Relaxed structures from a DFT study of Sn on Pb's site in Pb2ZrTiO6 (R3m)

They can include metastable forms and reference structures, such as a clean host or a free molecule. Learned potentials proposed many of the starting structures, and made any amorphous part.

A periodic cell (O36Pb11SnTi6Zr6), relaxed in r2SCAN with forces of up to 0.14 eV/Å left:
60
Lattice="5.7339 -6.621 -4.7477 -2.867 8.2762 -4.7477 5.7339 6.621 4.7477" pbc="T T T"
Sn 2.975 1.642 -9.315
O 3.025 0.131 -7.668
O 4.135 2.538 -7.682
Ti 2.851 1.649 -6.204
O 5.661 -1.648 -5.313
O 4.371 0.92 -5.332
O 2.804 3.297 -5.301
O 4.328 5.722 -5.312
O 7.152 5.824 -5.277
O 1.453 5.878 -5.283
Pb 5.742 3.343 -4.795
Zr 5.692 0.007 -3.875
Zr 2.868 4.962 -3.886
Zr 8.603 4.956 -3.893
O 7.144 -0.976 -2.872
O 4.129 -0.795 -2.86
O 5.872 1.756 -2.864
O 4.352 4.013 -2.869
O 1.311 4.183 -2.863
O 3.029 6.721 -2.873
O 7.217 8.921 -2.866
O 4.161 9.175 -2.871
O 7.059 4.172 -2.844
O 1.444 8.932 -2.823
Pb 5.92 -3.289 -2.482
Pb 2.748 1.66 -2.435
Pb 8.525 1.679 -2.444
Pb 0.018 6.616 -2.444
Pb 5.685 6.583 -2.435
Ti 2.908 -1.651 -1.497
Ti 8.655 -1.659 -1.501
Ti -0.023 3.307 -1.494
Ti 5.713 3.311 -1.498
Ti 2.867 8.278 -1.496
O 2.713 -0.004 -0.555
O 8.417 -0.001 -0.561
O 1.469 2.591 -0.559
O 5.657 4.968 -0.561
O 4.369 7.534 -0.566
O 4.349 12.308 -0.569
O 4.347 2.404 -0.547
O 10.052 2.456 -0.546
O 7.19 2.563 -0.548
O 1.52 7.339 -0.541
O 7.248 7.352 -0.529
O 2.8 9.91 -0.539
Pb 5.836 -0.021 -0.066
Pb 8.543 4.945 -0.057
Pb 2.783 4.976 -0.068
Pb 5.722 9.957 -0.041
Zr 8.654 1.637 0.865
Zr 2.936 1.654 0.864
Zr 5.687 6.61 0.902
O 2.837 3.393 1.894
O 8.599 3.394 1.882
O 7.172 5.635 1.861
O 4.111 5.809 1.879
O 5.865 8.384 1.871
O 4.338 10.625 1.875
Pb 5.93 3.323 2.273

A periodic cell (O36Pb11SnTi6Zr6, charge +2), relaxed in r2SCAN with forces of up to 0.24 eV/Å left:
60
Lattice="5.7339 -6.621 -4.7477 -2.867 8.2762 -4.7477 5.7339 6.621 4.7477" pbc="T T T"
O 3.096 0.356 -8.047
O 4.218 2.7 -7.524
Ti 2.826 1.697 -6.179
O 4.325 0.83 -5.392
O 4.323 5.685 -5.292
O 7.181 5.807 -5.335
O 2.662 3.22 -5.156
O 1.409 5.962 -5.222
O 5.531 -1.869 -5.087
Pb 5.801 3.407 -4.822
Sn 6.016 -6.12 -4.433
Zr 5.653 0.039 -3.875
Zr 2.851 4.94 -3.861
Zr 8.641 5.012 -3.921
O 0.23 1.746 -2.966
O 3.06 -3.191 -2.926
O 5.916 1.801 -2.901
O 7.041 4.314 -2.856
O 3.041 6.716 -2.868
O 7.324 9.014 -2.902
O 7.106 -0.964 -2.849
O 4.352 4.042 -2.845
O 1.415 8.878 -2.838
O 4.19 9.211 -2.792
O 4.083 -0.644 -2.727
O 1.319 4.201 -2.669
Pb 0.026 6.815 -2.564
Pb 5.822 -3.138 -2.507
Pb 2.757 1.641 -2.472
Pb 8.617 1.595 -2.496
Pb 5.667 6.495 -2.509
Ti 2.831 -1.722 -1.529
Ti 8.644 -1.656 -1.483
Ti 5.761 3.299 -1.535
Ti 0.016 3.371 -1.547
Ti 2.862 8.275 -1.486
O 4.387 12.088 -0.657
O 10.376 1.829 -0.567
O 4.411 2.314 -0.578
O 7.33 2.634 -0.575
O 5.605 4.938 -0.562
O 1.487 7.259 -0.567
O 7.242 7.28 -0.629
O 2.207 -0.086 -0.452
O 8.346 -0.056 -0.494
O 1.418 2.406 -0.474
O 4.321 7.528 -0.527
O 2.711 9.87 -0.48
Pb 5.854 -0.107 -0.117
Pb 8.536 4.965 -0.113
Pb 2.792 5.1 -0.087
Pb 5.692 9.838 -0.125
Zr 8.605 1.621 0.868
Zr 3.02 1.786 0.872
Zr 5.704 6.582 0.862
O 2.952 3.465 1.875
O 7.13 5.54 1.851
O 4.099 5.911 1.919
O 4.27 10.578 2.016
Pb 5.825 3.332 2.254
